{"formula": "Ge2Sb2Se5", "sg": "Cm, no. 8", "xc": "PBE", "mass per unit volume [g cm⁻³]": 5.353, "average nearest-neighbor distance [Å]": 2.657, "a-axis length [Å]": 12.89, "length of lattice vector b [Å]": 5.737, "c-axis lattice parameter [Å]": 9.069, "conventional unit cell angle β [degrees]": 133.5}
{"formula": "ScBiFe2O6", "sg": "R3, no. 146", "case": "+4.5% biaxial strain in the (0001) plane, other dimensions held", "xc": "PET-OMat-S (machine-learned potential)", "energy relative to the unstrained structure [meV/atom]": 53.08, "avg. in-plane stress (+ = tension) [GPa]": 13.89}
{"formula": "MnFePd2", "sg": "Pmmm, no. 47", "xc": "PET-OMat-S (machine-learned potential)", "Hill-averaged shear modulus G_H [GPa]": 102.9, "Young's modulus (Voigt–Reuss–Hill average) [GPa]": 251.5, "Γ-point frequency of the computational cell's topmost phonon branch [1/cm]": 284.5}
{"formula": "CsCl-type LuCd", "sg": "Pm-3m", "xc": "PBEsol", "mean density of states in a window of roughly ±0.2 eV centred on E_F [states/eV per atom]": 0.800, "⟨v_F⟩ [10⁵ m/s]": 4.615}
{"formula": "Zn2PH", "sg": "P-6m2, no. 187", "case": "at 6 GPa", "xc": "r2SCAN", "a-axis length [Å]": 3.887, "c-axis lattice parameter [Å]": 4.560, "mass per unit volume [g cm⁻³]": 4.529, "average nearest-neighbor distance [Å]": 2.244, "shortest P–neighbor distance in the first coordination shell [Å]": 2.244, "longest P–X distance (X = first-shell neighbor) [Å]": 2.280}
{"formula": "TiSnS4", "sg": "P3m1, no. 156", "xc": "GW (G0W0@PBE)", "theoretical band gap [eV]": 1.23}
{"formula": "SrSnF2I2", "case": "2D slab, on the lattice of CaSnF2I2", "xc": "HSE06", "remark": "doubtful", "E_vac − E_VBM [eV]": 6.35}
{"formula": "Ag3AlO3", "sg": "R32, no. 155", "xc": "r2SCAN", "remark": "doubtful: the average over energy may be far from the value at the Fermi level itself, and can even change the other way", "mean density of states in a window of roughly ±0.2 eV centred on E_F [states/eV per atom]": 0.349}
{"formula": "Ga3AlSe6", "sg": "Cm, no. 8", "xc": "RPBE+D3", "electron effective mass [m_e]": 0.19}
{"formula": "orthorhombic tridymite (SiO2)", "sg": "C2221", "xc": "PBE", "a-axis length [Å]": 5.046, "length of lattice vector b [Å]": 8.923, "c-axis lattice parameter [Å]": 8.381, "mass per unit volume [g cm⁻³]": 2.115, "average nearest-neighbor distance [Å]": 1.620, "shortest distance between silicon and a neighbouring atom [Å]": 1.616, "measured": "a = 5.034, b = 8.755, c = 8.212 Å (diffraction, on the paper's own axes), density = 2.26 g/cm³ (α-tridymite)"}
{"formula": "BAlAs2", "sg": "P3m1, no. 156", "xc": "HSE03", "remark": "doubtful: the step to a band edge, which was taken from another method's bands, may not hold here", "theoretical band gap [eV]": 0.69}
{"formula": "GaAlPSb", "sg": "Pmm2, no. 25", "xc": "MACE-MPA-0 (machine-learned potential)", "Hill-averaged shear modulus G_H [GPa]": 33.34, "Young's modulus (Voigt–Reuss–Hill average) [GPa]": 85.56, "Poisson's ratio (Voigt–Reuss–Hill average)": 0.283, "Vickers hardness predicted by an empirical model [GPa]": 5.035, "polycrystalline longitudinal sound velocity [km s⁻¹]": 5.139, "transverse acoustic velocity v_T in polycrystalline form [km s⁻¹]": 2.827}
{"formula": "TiTa2NbO8", "sg": "Cmmm, no. 65", "xc": "LDA", "remark": "doubtful: it includes the strain energy of another functional's geometry", "E_f [eV/atom]": -3.15}
{"formula": "bcc molybdenum", "xc": "PBEsol", "bulk modulus B [GPa]": 279, "measured": "bulk modulus = 262 GPa (bcc, single crystal, 300 K, adiabatic)"}
{"formula": "GaAlBAs3", "sg": "P3m1", "xc": "PET-MAD-S 1.6 (machine-learned potential)", "V/N [A^3/atom]": 19.8}
{"formula": "K4ScTaCl12", "sg": "R-3m, no. 166", "xc": "PBEsol", "hole effective mass (harmonic mean over directions) [m_e]": 2.056}
{"formula": "Hf2ZrCN2", "sg": "C2/m, no. 12", "case": "C2/m order", "xc": "r²SCAN+rVV10", "remark": "doubtful: it includes the strain energy of another functional's geometry", "E_f [eV/atom]": -1.82}
{"formula": "ZrSn3Se8", "sg": "R-3m, no. 166", "xc": "LDA", "E_f [eV/atom]": -0.52}
{"formula": "rocksalt titanium carbide", "sg": "Fm-3m, no. 225", "xc": "LDA", "V/N [A^3/atom]": 9.7, "measured": "volume = 10.13 Å³/atom (diffraction)"}
{"formula": "B1 lithium chloride", "xc": "PBE", "static k value": 14.9, "measured": "static permittivity = 11.05 (NaCl type)"}
{"formula": "A15 V3Pb", "case": "+1.6% uniaxial strain along [111], other dimensions held", "xc": "SevenNet-0 (machine-learned potential)", "energy relative to the unstrained structure [meV/atom]": 2.120, "uniaxial normal stress (compression negative) [GPa]": 2.631}
{"formula": "In3PAs2", "sg": "I-4m2, no. 119", "case": "+1.5% biaxial strain in the (001) plane", "xc": "SevenNet-l3i5 (machine-learned potential)", "V/N [A^3/atom]": 29.0}
{"formula": "KSnH3", "sg": "Pm-3m, no. 221", "xc": "PBEsol", "remark": "doubtful", "mean density of states in a window of roughly ±0.2 eV centred on E_F [states/eV per atom]": 0.127}
{"formula": "PtCu3", "sg": "P4/mmm, no. 123", "xc": "PET-OMat-S (machine-learned potential)", "V/N [A^3/atom]": 12.8}